Simulation summary

## tetragonal LiCo<sub>2</sub>GaO<sub>4</sub> (lithium cobalt gallium oxide) in I-42m
r2SCAN results
largest spin moment on one atom: 2.430 μB

## pyrochlore Lu<sub>2</sub>V<sub>2</sub>O<sub>7</sub>, uniaxial strain ∥ [110]: -1.2%
HSE06 results
largest spin moment on one atom: 0.877 μB
energy relative to the unstrained cell: 1.311 meV/atom
uniaxial stress, positive in tension: -3.211 GPa
experiment: unstrained Lu2V2O7 (Fd-3m): ordered moment = 0.97 μB (powder, for V, 5 K, SQUID saturation moment per V)

## orthorhombic ordered RbVBr<sub>2.5</sub>Cl<sub>0.5</sub> in Amm2
vdW-DF2 results
remark: not the ground state
largest spin moment on one atom: 2.627 μB

## PtNi5 in P-6m2, +1.5% biaxial strain in the (0001) plane
r2SCAN results
remark: doubtful: the cells may be in different spin or electronic states, so their differences needn't come from the stated change
largest spin moment on one atom: 0.939 μB
energy relative to the unstrained cell: -0.811 meV/atom
mean in-plane stress, positive in tension: 3.798 GPa

## triclinic CuSeO<sub>3</sub> in P-1, P = 2 GPa
PBEsol+SOC results
remark: not the ground state
largest spin moment on one atom: 0.572 μB
largest orbital moment on one atom, in size: 0.061 μB
experiment: CuSeO3 (monoclinic, P21/c) at ambient pressure: ordered moment = 0.46 μB (for Cu, 1.5 K, neutron diffraction)

## triclinic Ni<sub>3</sub>V<sub>2</sub>O<sub>8</sub> (nickel vanadium oxide) in P-1
vdW-DF-cx results
largest spin moment on one atom: 1.478 μB
experiment: Ni3V2O8 (Cmce): ordered moment = 2.4 μB (single crystal, for Ni, 0.1 K, single-crystal neutron diffraction)

## orthorhombic CuSiSO<sub>2</sub> in Pmc2<sub>1</sub>
HISS results
largest spin moment on one atom: 0.564 μB

## monoclinic Sc<sub>2</sub>V<sub>2</sub>O<sub>7</sub> (scandium vanadium oxide) in C2/m
PBEsol+SOC results
largest spin moment on one atom: 0.959 μB
largest orbital moment on one atom, in size: 0.022 μB

## Mn2SnS4 in Cmmm
rev-vdW-DF2+SOC results
largest spin moment on one atom: 4.159 μB
largest orbital moment on one atom, in size: 0.007 μB

## Ruddlesden-Popper Sr3Fe2O6 in I4/mmm, +1.5% shear strain between [001] and [110]
HSE06 results
remark: not the ground state
largest spin moment on one atom: 3.984 μB
energy relative to the unstrained cell: 0.542 meV/atom
shear stress: 0.833 GPa

## tetragonal Cs<sub>2</sub>KMoBr<sub>4</sub>F<sub>2</sub> in I4/mmm
r2SCAN results
remark: doubtful: two programs disagree under PBEsol
largest spin moment on one atom: 1.871 μB

## tetragonal CaMo<sub>2</sub>O<sub>4</sub> (calcium molybdenum oxide) in I4<sub>1</sub>/amd, uniaxial strain ∥ [100]: +3.6%
SOGGA11 results
largest spin moment on one atom: 1.266 μB
energy relative to the unstrained cell: 12.68 meV/atom
uniaxial stress, positive in tension: 10.20 GPa

## rhombohedral RbOsF<sub>6</sub> (rubidium osmium fluoride) in R-3m, at the lattice parameters of CsOsF<sub>6</sub>
vdW-DF-C09 results
largest spin moment on one atom: 2.019 μB

## rhombohedral MnTiF<sub>6</sub> (manganese titanium fluoride) in R-3
PBEsol+SOC results
largest spin moment on one atom: 4.508 μB
largest orbital moment on one atom, in size: 0.001 μB

## monoclinic Cd<sub>5</sub>NiO<sub>6</sub> (cadmium nickel oxide) in C2/m
r2SCAN results
largest spin moment on one atom: 1.671 μB

## rhombohedral LiFeF<sub>6</sub> (lithium iron fluoride) in R-3, shear strain of +1.8% between the [0001] and [11-20] directions
MS-PBEl results
largest spin moment on one atom: 2.307 μB